{"compound": "zinc-blende cadmium telluride", "experiment": "band gap = 1.45 eV (bulk)", "method": "HSE06+D3(BJ)", "theoretical largest energy gap near the Fermi level [eV]": 1.422, "theoretical gap between the highest occupied and lowest unoccupied levels [eV]": 1.422}
{"compound": "Zn5S2Se2Te", "space_group": "Imm2", "method": "MACE-MPA-0 (machine-learned potential)", "remark": "without LO-TO splitting", "highest optical phonon frequency at Γ [1/cm]": 280}
{"compound": "(100) tetragonal Al4CuRu surface", "space_group": "P4/nmm, #129", "system": "t_film = 10.3 Å", "method": "GGA-PBE", "theoretical bandgap energy [eV]": 0.00}
{"compound": "NbO2", "space_group": "I41/a", "experiment": "NbO2 (distorted rutile, body-centred tetragonal, I41/a): band gap = 0.85 eV (film, optical absorption)", "method": "rSCAN", "theoretical largest energy gap near the Fermi level [eV]": 1.677, "theoretical gap between the highest occupied and lowest unoccupied levels [eV]": 0.489}